{"formula": "CoCu₃", "sg": "R-3m", "xc": "PET-OMat-S (machine-learned potential)", "lowest optical phonon at the zone centre (negative if imaginary) [cm⁻¹]": 83.64}
{"formula": "B2 AlPt", "sg": "Pm-3m", "xc": "optB88-vdW", "bulk modulus [GPa]": 181}
{"formula": "P₂Se", "sg": "P2₁/m", "xc": "DFT (LDA)", "shear modulus (Hill average) [GPa]": 28.89, "Young's modulus (Hill average) [GPa]": 69.02, "Poisson's ratio (Hill average)": 0.195}
{"formula": "hexagonal Gd₂O₃", "case": "ε_biax = -2.4% in the (10-10) plane", "xc": "DFT-r2SCAN", "volume [Å³/atom]": 13.9, "observed": "unstrained Gd2O3 (Ia-3): volume 15.80 Å³/atom (293 K, diffraction)"}